Simulation summary

Crystal	Space group	System	Method	Remark	Result	expt.
La₂PdNiSb₂	No. 187	-	PET-OMat-S (machine-learned potential)	-	elastic constant C44 34.75 GPa; Poisson's ratio (Hill average) 0.333; longitudinal speed of sound in a polycrystal 3.894 km/s; transverse speed of sound in a polycrystal 1.947 km/s; elastic Debye temperature 223.0 K	-
D1a WNi₄	-	-	r2SCAN	-	resistivity at 300 K 26.3 μΩ cm	-
Br2ICl	C2/m	+3% biaxial strain in the (001) plane	rVV10	doubtful: it relaxed to a cell whose proportions differ from the given one's by over 8%	energy relative to the unstrained cell 3.216 meV/atom; mean in-plane stress, positive in tension 0.539 GPa	-
Ti₆HfSiC₄	No. 187	-	PET-MAD-S 1.6 (machine-learned potential)	-	shear modulus (Hill average) 94.14 GPa; Young's modulus (Hill average) 235.3 GPa; elastic constant C11 300.6 GPa; elastic constant C12 94.24 GPa; elastic constant C13 85.04 GPa; elastic constant C33 280.8 GPa	-
Ba3Zn2Sb4	C2/m	-	PBEsol	-	lowest optical phonon at the zone centre (negative if imaginary) 47.44 cm⁻¹	-
Ru₄PdSi₅	No. 123	-	r2SCAN	-	energy of formation -0.54 eV per atom	-
SiGe	No. 164	-	r2SCAN	-	bulk modulus 84 GPa	-
YVB₄	No. 191	-	r2SCAN	-	bulk modulus 218 GPa	-
NaSrP	No. 216	-	PET-OMAD-S (machine-learned potential)	-	longitudinal speed of sound in a polycrystal 4.095 km/s; transverse speed of sound in a polycrystal 2.180 km/s; elastic Debye temperature 237.6 K	-
Sn₂PtS₃Se₃	No. 8	under 2 GPa	r²SCAN+rVV10	-	lattice constant a 19.03 Å; lattice constant b 3.687 Å; lattice constant c 5.617 Å; density 6.452 g/cm³; mean distance to the nearest neighbour 2.510 Å; shortest distance from Pt to its first shell of neighbours 2.403 Å	-
Sc₃GaAl₃Ge₂	No. 189	-	PBEsol	-	resistivity at 300 K 48.3 μΩ cm	-
NbCo₂Zn	No. 225	(001) biaxial strain, ε = +2.4%	PBEsol	-	lowest optical phonon at the zone centre (negative if imaginary) 188.8 cm⁻¹	-
RbCaSbI6	P312	-	HSE06	without LO-TO splitting	top optical phonon 184 cm⁻¹	-
ε-InSe	-	-1% [0001] uniaxial strain	rev-vdW-DF2	without LO-TO splitting	top optical phonon 218 cm⁻¹	unstrained InSe (P-6m2): highest zone-centre phonon = 226 cm⁻¹ (Raman scattering)
Li₅Cu₃	No. 123	-	LDA	-	density of states within about 0.2 eV of the Fermi level 0.371 states/eV per atom	-
TaZnGa₂	No. 123	-	r2SCAN	-	density of states within about 0.2 eV of the Fermi level 0.452 states/eV per atom; mean Fermi velocity 6.679 10⁵ m/s; Drude plasma energy (mean over directions) 6.894 eV; Drude plasma energy (in the basal plane) 6.847 eV; Drude plasma energy (along c) 6.987 eV; resistivity times mean free path, ρλ (mean over directions) 8.958 10⁻¹⁶ Ω m²	-
Pd₂P₄S₅O₇	No. 1	-	HSE06	-	energy of formation -1.19 eV per atom	-
La₂Co₂AlSi	No. 99	-	TM	-	volume 20.0 Å³ per atom	-
RbLi₂BiBr₃Cl₃	No. 1	(100) biaxial strain, ε = +1%	HISS	-	calculated smallest direct gap 4.861 eV	-
Cd₅ZnS₅Se	No. 156	-	GW (G0W0@r²SCAN)	-	calculated smallest direct gap 2.244 eV	-
Li₄AgI₅	No. 160	-	vdW-DF-C09	-	volume 33.2 Å³ per atom	-
CsAgHgSe₂	No. 119	-	PBEsol	doubtful: it relaxed to a cell whose proportions differ from the given one's by over 8%	volume 27.8 Å³ per atom	-
Ca₂SSe	No. 166	+1.5% [0001] uniaxial strain	r2SCAN	-	lattice constant a 4.101 Å; lattice constant c 20.49 Å; density 3.192 g/cm³; mean distance to the nearest neighbour 2.902 Å; shortest distance from Ca to its first shell of neighbours 2.885 Å; longest distance from Ca to its first shell of neighbours 2.954 Å	-
Cd₄MgS₄Se	No. 160	+2.4% (112̄0) biaxial strain, out-of-plane dimension fixed	r2SCAN	-	energy relative to the unstrained cell 11.54 meV/atom; mean in-plane stress, positive in tension 2.874 GPa	-